DFT results

| Compound | Space group | System | Method | Volume per atom [Å³ per atom] | measured |
|---|---|---|---|---|---|
| Ti₄N₃ | I4/mmm | at 2.5 GPa | GFN1-xTB (tight binding) | 10.4 | - |
| tetragonal tin monoxide | - | +1.2% uniaxial strain along [110] | HSE06+D3(BJ) | 16.7 | unstrained SnO (P4/nmm): volume 18.13 Å³/atom (296 K, diffraction) |